Crystal & Space group & Case & Functional & Result & measured \\
\hline
LiCaCeCl$_{6}$ & P$\bar{3}$1c, trigonal & - & r2SCAN+U & number of electrons in occupied 5d states per Ce atom 1.5; number of electrons in occupied 4f states per Ce atom 1.2; occupied Ce 4f band center relative to the valence band maximum -0.18 eV; number of electrons in occupied 3p states per Cl atom 5.6; occupied Cl 3p band center relative to the valence band maximum -3.00 eV & - \\
RbNaSeO4 & P63 & - & r2SCAN + SOC & magnitude of the valence-band spin splitting 10 meV; α (VB spin splitting) 0.09 eV Å; conduction band spin-splitting energy 0.00 meV & - \\
C$_{5}$H$_{8}$ClN$_{3}$ & C2/m, monoclinic & - & r2SCAN+rVV10 & linear pressure coefficient of E$_{g}$ -8.1 meV/GPa; calculated change in band gap per unit volumetric strain 0.12 eV; calculated V(∂E$_{g}$^dir/∂V) -0.17 eV; bulk modulus 14.6 GPa & - \\
Ti$_{5}$Fe$_{4}$Ni & P4/mmm, tetragonal & - & r²SCAN & mean atomic volume 13.1 Å^3/atom & - \\
ZrOsGe & P-62m & - & r²SCAN & ⟨q$_{Bader}$⟩(Zr) 1.67 e; ⟨q$_{Bader}$⟩(Os) -1.04 e; ⟨q$_{Bader}$⟩(Ge) -0.63 e & - \\
BaCu$_{3}$Ga$_{2}$ & C2/m, monoclinic & - & r²SCAN & Cu–Cu nearest-neighbor distance 2.39 Å; nearest-neighbour Cu–Ga distance 2.44 Å; nearest-neighbour Ba–Cu distance 3.15 Å & - \\
C$_{6}$H$_{6}$BiCl$_{4}$N$_{3}$ & P$\bar{1}$, triclinic & - & r2SCAN+rVV10 & electron effective mass along [1$\bar{1}$0] 5.2 m_e; electron effective mass at 7° from [110] 5.6 m_e & - \\
MgNb$_{2}$Ir$_{2}$ & P4/mbm, tetragonal & - & r²SCAN & nearest-neighbour Nb–Ir distance 2.67 Å; Mg–Mg nearest-neighbor distance 2.95 Å & - \\
Ti2PdN & Cmcm & - & r²SCAN & L* 78; colour parameter a* 0.00; b* 0.00; colour coordinate C* (CIELAB) 0.00 & - \\
PdGe$_{2}$ & Cmce, orthorhombic & - & r²SCAN & density of states at the Fermi energy 0.34 per eV per atom & - \\
Ca$_{3}$Y$_{3}$MgS$_{8}$ & R$\bar{3}$m, rhombohedral & - & r²SCAN & mean atomic volume 23.0 Å^3/atom & - \\
Fr$_{2}$NaI & P4/mmm, tetragonal & - & r2SCAN+rVV10 & density of states at the Fermi energy 0.33 per eV per atom & - \\
PbAu$_{2}$S$_{4}$ & I4$_{1}$/a, tetragonal & - & r²SCAN & nearest-neighbour Au–S distance 2.36 Å; nearest-neighbour Pb–S distance 3.05 Å & - \\
LaFeGe$_{2}$ & Cmmm, orthorhombic & - & r²SCAN & largest local spin moment inside an integration sphere 2.46 μB & - \\
Ba$_{2}$InSbSe$_{5}$ & Cmc2$_{1}$, orthorhombic & - & HSE06 & calculated E$_{g}$ (direct) 2.03 eV; calculated fundamental gap including spin–orbit effects 1.45 eV; calculated lowest direct energy gap with spin–orbit effects 1.97 eV & band gap 1.92 eV (powder) \\
La$_{2}$NiIr$_{4}$Ge$_{3}$ & P$\bar{4}$m2, tetragonal & 193Ir Mössbauer spectrum & r²SCAN & ⟨δ⟩ relative to Ir metal 0.23 mm/s & - \\